First-principles data

spinel MgO4V2 (space group Fd-3m, no. 227)
functional: r2SCAN
mass per unit volume: 4.27 g/cm^3
formation energy with respect to competing phases: -20 meV atom⁻¹
E_coh per atom: 5.97 eV atom⁻¹
measured: density = 4.31 g/cm³ (magnesiocoulsonite)

AgCrO4 (space group Cmcm, no. 63)
functional: r2SCAN+U
cell volume per atom: 14.2 A^3/atom

YSc7V8O32 (space group I-42m)
functional: HSE06
mass per unit volume: 3.86 g/cm^3

KPt4Th(100) surface (space group F-43m, no. 216)
functional: r2SCAN
E_surf: 0.85 J/m2

Al7In5N7 (space group P3m1, no. 156)
functional: r2SCAN
E_f: -1.15 eV atom⁻¹

LiN3Ta2 (space group Pnma, no. 62)
functional: r2SCAN
cell volume per atom: 10.1 A^3/atom

Ta2CN2H2 (space group R-3m, no. 166)
functional: r2SCAN+D4
bulk modulus: 102 GPa

B2HfMgO6 (space group R-3, no. 148)
functional: r2SCAN+rVV10
modulus of rigidity (G): 89 GPa
E-modulus: 224 GPa

YZrNbO6 (space group Pban)
functional: HSE06
calculated minimum vertical gap between the valence and conduction bands: 5.44 eV
calculated band gap in the presence of spin-orbit coupling: 5.28 eV

Hf5Sn3 (space group P63/mcm)
functional: r2SCAN
bulk modulus: 122 GPa

Cu3Au-type HfRh3
functional: r2SCAN
E_f: -0.78 eV atom⁻¹

N4O12Ti(10-1) surface (space group P2_1/c, no. 14)
functional: r2SCAN+rVV10
E_surf: 0.16 J/m2

AsSYZn (space group R3m, no. 160)
functional: HSE06+D3
cell volume per atom: 22.4 A^3/atom

BaO3Th (space group Pnma, no. 62)
functional: r2SCAN+U ΔSCF, scaled to measurement
estimated energy of the first Ce³⁺ 4f–5d absorption band: 3.86 eV

CO4Th3 (space group R-3m, no. 166)
functional: r2SCAN, harmonic
softest optical mode frequency at the Γ point (r2SCAN, negative for an unstable mode): 78 cm^-1
r2SCAN wavenumber of the highest optical mode at Γ excluding the non-analytical term: 535 cm^-1
min. cell-doubling phonon freq. (r2SCAN, imaginary as negative): 48 cm^-1
r2SCAN most negative phonon frequency (0 if no imaginary modes): 0 cm^-1
maximum phonon energy ħω_max (r²SCAN): 582 cm^-1
⟨ωph⟩ (r2SCAN): 278 cm^-1

MnN5Zr4 (space group I4/m, no. 87), neutral Va_{N}, N-rich growth conditions
functional: r2SCAN
E_form: 3.23 eV

cubic La2O3 (space group Ia-3)
functional: r2SCAN
particle elongation (Gibbs–Wulff construction): 1
flatness of the equilibrium crystal habit: 1
average surface energy γ_avg of the Wulff particle: 0.75 J/m2
energy of formation of a 5 nm nanocrystal: -3.558 eV atom⁻¹
sphericity of the equilibrium crystal shape: 0.85

LuHf2ZrN5 (space group Cm)
functional: r2SCAN
bulk modulus: 148 GPa

CLaO7Re(100) surface (space group P2_1/c, no. 14)
functional: r2SCAN+rVV10
E_surf: 0.47 J/m2

AlZn (space group P-6m2, no. 187), face: (0 0 1)
functional: r2SCAN, with faces that a learned potential relaxed and DFT didn't
E_form of a 5 nm particle from MLFF-relaxed slabs not re-relaxed in DFT: 0.195 eV atom⁻¹

CGd2O5 (space group Cmcm, no. 63)
functional: an estimate of Ce³⁺'s light (PBEsol ΔSCF and a learned potential's force constants)
estimated Ce³⁺ Stokes shift: 0.19 eV
estimated spectral width of each of the two luminescence bands of trivalent cerium at room temperature: 186 meV

BaLi2Se4Sn(001) surface (space group I-42m, no. 121)
functional: r2SCAN
E_surf: 0.45 J/m2

SbSn2Tl (space group I-42d, no. 122)
functional: r2SCAN
cell volume per atom: 36.9 A^3/atom

Ag3BiCl6 (space group R-3, no. 148)
functional: HSE06
cell volume per atom: 26.9 A^3/atom